Simulation summary

We ran r²SCAN on CaDy2Te4 in No. 12 and found that its G-modulus is 21 GPa and its E is 51 GPa.
We ran r²SCAN+rVV10 on ScZr2In in No. 139 and found that its G-modulus is 47 GPa and its E is 120 GPa.
When zircon-type calcium chromate is calculated with r²SCAN's harmonic phonons, and in part a learned potential's expansion of a structure that it relaxed and DFT didn't, the ΔE_g(ZPR) with r²SCAN phonons is -494 meV, the band gap renormalization at 300 K relative to the static lattice (r2SCAN phonons) is -617 meV and the band gap temperature coefficient near 300 K (r2SCAN phonons) is -0.736 meV/K.
When a Cu dopant on a Si site in moissanite-6H (silicon carbide) is calculated with the study of a defect (r²SCAN, against HSE06's band edges), the defect formation energy for a midgap Fermi level, minimized over the allowed atomic chemical potentials is 4.66 eV and the ΔH_f of the defect at E_F = E_VBM + E_g/2 on its energetically preferred site, in its most favorable growth limit is 4.66 eV.
We ran r²SCAN+U+rVV10 on Bi2NiO6 in No. 136 and found that its calculated smallest valence-to-conduction band separation at the same k-point is 0.16 eV.
When MgCdSe2 in P-4m2 is calculated with r²SCAN+rVV10, the G-modulus is 16 GPa and the E is 43 GPa.
We ran r²SCAN+rVV10 on ordered Mg0.75Cd0.25Se in No. 221 and found that its net spin moment is 0.00 μB per atom.
We ran r²SCAN on Cu2CdSiTeSe3 in No. 8 and found that its formation enthalpy is -0.40 eV per atom.
When Zn2NCl in Pna21 (start: r²SCAN) is calculated with G0W0 from r²SCAN, the minimum direct G0W0 band gap (r2SCAN starting point) is 4.03 eV and the lowest direct bandgap relative to the fundamental bandgap (one-shot GW from r2SCAN) is 0.03 eV. In the lab, it shows a band gap of 3.21 eV.
We ran LDA on Ca2Pt2Ga in C2/c and found that its formation enthalpy is -1.00 eV per atom.
When Mg2HgS3 in No. 9 is calculated with r²SCAN+rVV10, the volumetric mass density is 4.08 g cm⁻³, the energy relative to the most stable decomposition products is 56 meV per atom and the atomization energy per atom is 3.42 eV per atom.
When SrCuGe3 in No. 107 is calculated with r²SCAN, the net spin moment is 0.00 μB per atom.
When beta-LaYbS3 (131) is calculated with r²SCAN+rVV10, the surface energy γ is 0.91 J/m².
We ran r²SCAN on Cu2InBS4 in No. 121 and found that its net spin moment is 0.00 μB per atom.
We ran r²SCAN on LaSm3O6 in Cm and found that its compression modulus is 138 GPa.
When BaIrZn3 in No. 74 is calculated with r²SCAN, the volumetric mass density is 7.76 g cm⁻³, the energy relative to the most stable decomposition products is -88 meV per atom, the atomization energy per atom is 3.12 eV per atom and the density of states at the Fermi energy is 0.37 per eV per atom.